- NaVMoO6 (Cm): r²SCAN+U ΔE_f -2.2 eV atom⁻¹
- Al2Nb2Re2O15 (R-3m): r2SCAN ΔE_f -2.4 eV atom⁻¹
- Li2PtSn (F-43m): r2SCAN ρ 8.68 g/cm^3, decomposition energy ΔE_d (compound minus competing phases) -58 meV per atom, cohesive energy of the solid 3.71 eV atom⁻¹, DOS at the Fermi level 0.32 per eV per atom
- HfZr2 (C2/m), (110) surface: r2SCAN surface formation energy 1.9 J m-2
- 33 nm of Si with 4×10²⁰ cm⁻³ P on 1×10¹⁸ cm⁻³ B, after 0.004 s at 1250 °C: r²SCAN solubility by mass action in a pair-diffusion simulation activated dopant concentration at the surface 30.5 10¹⁹ cm⁻³
- (211) pyrite FeS2 surface, spin-restricted: r²SCAN+rVV10 (remark: may be polar) surface formation energy 1.8 J m-2
- BaSrAgSi (Pmmn): PBE ρ 4.55 g/cm^3, decomposition energy ΔE_d (compound minus competing phases) 94 meV per atom, cohesive energy of the solid 2.94 eV atom⁻¹, DOS at the Fermi level 0.71 per eV per atom
- Tl2Cu2ThSe4 (C2/m): r²SCAN+rVV10 ρ 7.89 g/cm^3, decomposition energy ΔE_d (compound minus competing phases) 4 meV per atom, cohesive energy of the solid 4.26 eV atom⁻¹
- Cu2ThN2 (P-3m1): HSE06 computed minimum direct band gap 1.94 eV
- (111) cubic Laves phase LaIr2 surface: PBE surface formation energy 1.6 J m-2
- CaSn(BO3)2 (R-3): r2SCAN total magnetic moment per atom 0.0 Bohr magnetons per atom
- CsTi2S4 (R-3m): PBE atomic volume 25 Å³/atom
- Mg3Cu2Sb3 (Imm2), (010) surface, another cut: r2SCAN work function 4.5 eV
- Sn2GeS6 (P-31m): r²SCAN+rVV10 total magnetic moment per atom 0.0 Bohr magnetons per atom
- Ga3AlO6 (Pna21): r2SCAN ρ 5.59 g/cm^3, decomposition energy ΔE_d (compound minus competing phases) 16 meV per atom, cohesive energy of the solid 5.26 eV atom⁻¹
- BaZnSiO4 (P63): r2SCAN atomic volume 15 Å³/atom
- PbThTe3 (Pnma): r²SCAN+rVV10 ΔE_f -1.0 eV atom⁻¹
- Mg2(CN2)Cl2 (P-3m1): r²SCAN+rVV10 hole self-trapping energy 0.56 eV, self-trapped hole (STH) level above E_v 1.45 eV
- CoZnGe (P4/nmm): r2SCAN total magnetic moment per atom 0.0 Bohr magnetons per atom
- (012) NbMoO5Cl surface (Pm): HSE06, with the vacuum from r²SCAN+rVV10 HSE06 ionisation potential (IP) 9.07 eV, electron affinity χ of the lowest-energy surface calculated with HSE06 5.90 eV
- Li2PbZnO4 (Pmn21): r²SCAN+rVV10 atomic volume 12 Å³/atom
- NdNiSn (Pnma): r2SCAN atomic volume 22 Å³/atom; vs lab value: volume 21.29 Å³/atom (diffraction)
- HfOs2 Laves phase: r2SCAN ρ 18.74 g/cm^3, decomposition energy ΔE_d (compound minus competing phases) 87 meV per atom, cohesive energy of the solid 7.96 eV atom⁻¹, DOS at the Fermi level 0.85 per eV per atom
- Zr5Al4 (P63/mcm): r2SCAN ρ 5.24 g/cm^3, decomposition energy ΔE_d (compound minus competing phases) 64 meV per atom, cohesive energy of the solid 5.21 eV atom⁻¹, DOS at the Fermi level 0.68 per eV per atom